When palladium (Fm-3m) is calculated with GGA-PBE, the stiffness matrix element C44 is 73.46 GPa, the ν_H is 0.366, the aggregate compressional wave velocity V_P is 4.505 km/s, the transverse elastic wave velocity in the polycrystal is 2.068 km/s and the Θ_D (elastic) is 278.4 K. As measured, it has a C44 of 71.37 GPa (single crystal, 293 K, ultrasonic), a Poisson's ratio of 0.39 (296 K, annealed), a longitudinal speed of sound of 4540 m/s (fcc, 293 K), a transverse speed of sound of 1900 m/s (fcc) and a Debye temperature of 275 K (fcc, 298 K, calorimetric).
We ran MACE-MPA-0 (machine-learned potential) on NbCu2LaBa2O8 (P4/mmm) and found that its stiffness matrix element C44 is 42.39 GPa, its ν_H is 0.284, its aggregate compressional wave velocity V_P is 5.542 km/s, its transverse elastic wave velocity in the polycrystal is 3.042 km/s and its Θ_D (elastic) is 417.9 K.
When InGaAl2Se6 (R3) is calculated with PET-MAD-S 1.6 (machine-learned potential), the stiffness matrix element C44 is 22.28 GPa, the ν_H is 0.328, the aggregate compressional wave velocity V_P is 4.616 km/s, the transverse elastic wave velocity in the polycrystal is 2.334 km/s and the Θ_D (elastic) is 278.0 K.
We ran MACE-MPA-0 (machine-learned potential) on In6LaLi (P4/mmm) and found that its stiffness matrix element C44 is 20.64 GPa.
When Na2CdSnO4 (P-6m2) is calculated with MACE-MPA-0 (machine-learned potential), the stiffness matrix element C44 is 32.75 GPa, the ν_H is 0.343, the aggregate compressional wave velocity V_P is 4.523 km/s, the transverse elastic wave velocity in the polycrystal is 2.213 km/s and the Θ_D (elastic) is 297.2 K.
When Sn3Al5Au4 (P-42m) is calculated with PET-OMat-S (machine-learned potential), the stiffness matrix element C44 is 20.70 GPa, the ν_H is 0.381, the aggregate compressional wave velocity V_P is 3.595 km/s, the transverse elastic wave velocity in the polycrystal is 1.574 km/s and the Θ_D (elastic) is 191.7 K.
We ran PET-MAD-S 1.6 (machine-learned potential) on InYN2 (R-3m) and found that its stiffness matrix element C44 is 67.44 GPa, its ν_H is 0.301, its aggregate compressional wave velocity V_P is 6.465 km/s, its transverse elastic wave velocity in the polycrystal is 3.448 km/s and its Θ_D (elastic) is 481.6 K.
When PbB2SnO6 (R-3) is calculated with MACE-MPA-0 (machine-learned potential), the stiffness matrix element C44 is 39.54 GPa, the ν_H is 0.314, the aggregate compressional wave velocity V_P is 5.403 km/s, the transverse elastic wave velocity in the polycrystal is 2.813 km/s and the Θ_D (elastic) is 403.3 K.
When RuAl2 (P4/mmm) is calculated with MACE-MPA-0 (machine-learned potential), the stiffness matrix element C44 is 81.35 GPa.
When Sn2GeSiO6 (R3) is calculated with MACE-MPA-0 (machine-learned potential), the stiffness matrix element C44 is 7.20 GPa and the ν_H is 0.284.
When Au (Fm-3m) is calculated with r²SCAN, the stiffness matrix element C44 is 27.07 GPa, the ν_H is 0.441, the aggregate compressional wave velocity V_P is 3.116 km/s, the transverse elastic wave velocity in the polycrystal is 1.013 km/s and the Θ_D (elastic) is 132.1 K. As measured, Au (Fm-3m) has a C44 of 43.6 GPa (fcc, single crystal), a Poisson's ratio of 0.44 (polycrystal, 295 K), a longitudinal speed of sound of 3.2 km/s (typical value), a transverse speed of sound of 1.176 km/s (298 K, quasi-isotropic) and a Debye temperature of 170 K (approximate).
We ran GGA-PBEsol on AlAg2Li (Fm-3m) (keeping the LiAg2In lattice) and found that its stiffness matrix element C44 is 41.72 GPa, its ν_H is 0.260, its aggregate compressional wave velocity V_P is 3.540 km/s, its transverse elastic wave velocity in the polycrystal is 2.015 km/s and its Θ_D (elastic) is 258.3 K.
When Mo3WTaAs5 (P3m1) is calculated with PET-OMAD-S (machine-learned potential), the stiffness matrix element C44 is 145.9 GPa.
We ran PET-OMAD-S (machine-learned potential) on GeSi4C5 (R3m) and found that its stiffness matrix element C44 is 140.1 GPa.
We ran PET-OMAD-S (machine-learned potential) on BiPbLi2Ca4 (R-3m) and found that its stiffness matrix element C44 is 15.65 GPa.
We ran SevenNet-l3i5+D3(BJ) (machine-learned potential) on In4TeSe2S (P3m1) and found that its stiffness matrix element C44 is 6.54 GPa.
We ran rigid-ion Morse (force field) on Sn2ZnMgO6 (R3) and found that its stiffness matrix element C44 is 47.19 GPa.
We ran PET-OMat-S (machine-learned potential) on YAgSi2O6 (P4/mmm) (at a pressure of 4 GPa) and found that its stiffness matrix element C44 is 174.0 GPa.
When HfTiPb2O6 (P4/mmm) is calculated with SevenNet-l3i5 (machine-learned potential), the stiffness matrix element C44 is 75.49 GPa.
When Al5NiPt4 (P3m1) is calculated with SevenNet-l3i5 (machine-learned potential), the stiffness matrix element C44 is 58.89 GPa and the ν_H is 0.432.
We ran MACE-MPA-0+D3(BJ) (machine-learned potential) on Ga3InSe2S2 (P3m1) and found that its stiffness matrix element C44 is 14.36 GPa.
When Heusler SnAg2Li is calculated with r²SCAN, the stiffness matrix element C44 is 44.59 GPa and the ν_H is 0.369.
We ran SevenNet-0 (machine-learned potential) on SnInMg6 (P4/mmm) and found that its stiffness matrix element C44 is 5.32 GPa, its ν_H is 0.414, its aggregate compressional wave velocity V_P is 3.713 km/s, its transverse elastic wave velocity in the polycrystal is 1.423 km/s and its Θ_D (elastic) is 169.5 K.
When ZnCdTe2 (P3m1) is calculated with PET-OMat-S (machine-learned potential), the stiffness matrix element C44 is 14.56 GPa, the ν_H is 0.307, the aggregate compressional wave velocity V_P is 3.295 km/s, the transverse elastic wave velocity in the polycrystal is 1.740 km/s and the Θ_D (elastic) is 180.8 K.
We ran PET-OMat-S (machine-learned potential) on SnCoAu2 (P-6m2) (remark: not the ground state; doubtful: it relaxed to a cell whose proportions differ from the given one's by over 8%) and found that its stiffness matrix element C44 is 36.69 GPa and its ν_H is 0.428.
When silver gallium ditelluride (I-42d) is calculated with PET-MAD-S 1.6 (machine-learned potential), the stiffness matrix element C44 is 22.46 GPa, the ν_H is 0.336, the aggregate compressional wave velocity V_P is 3.404 km/s, the transverse elastic wave velocity in the polycrystal is 1.693 km/s and the Θ_D (elastic) is 180.5 K. In experiments on AgGaTe2 (I-42d), the longitudinal speed of sound is 2.99 km/s and the Debye temperature is 212 K (chalcopyrite).
When Ba2BiNbO6 (P4/mmm) is calculated with MACE-MPA-0 (machine-learned potential), the stiffness matrix element C44 is 30.88 GPa.
We ran PET-MAD-S 1.6 (machine-learned potential) on Zn5S2Se2Te (I-4m2) and found that its stiffness matrix element C44 is 41.39 GPa, its ν_H is 0.290, its aggregate compressional wave velocity V_P is 4.558 km/s, its transverse elastic wave velocity in the polycrystal is 2.479 km/s and its Θ_D (elastic) is 291.8 K.
We ran EAM (force field) on Cu5Co (P-3m1) and found that its stiffness matrix element C44 is 43.51 GPa, its ν_H is 0.330, its aggregate compressional wave velocity V_P is 4.797 km/s, its transverse elastic wave velocity in the polycrystal is 2.414 km/s and its Θ_D (elastic) is 354.9 K.
We ran PBE+D3(BJ) on TiHf2Se6 (P-3m1) and found that its stiffness matrix element C44 is 16.39 GPa.
We ran GGA-PBEsol on L21 Zn2AgAu and found that its stiffness matrix element C44 is 64.41 GPa and its ν_H is 0.405.
We ran DFT-LDA on Cu3Au-type Zn3Ti and found that its stiffness matrix element C44 is 101.5 GPa, its ν_H is 0.300, its aggregate compressional wave velocity V_P is 5.292 km/s, its transverse elastic wave velocity in the polycrystal is 2.827 km/s and its Θ_D (elastic) is 394.6 K.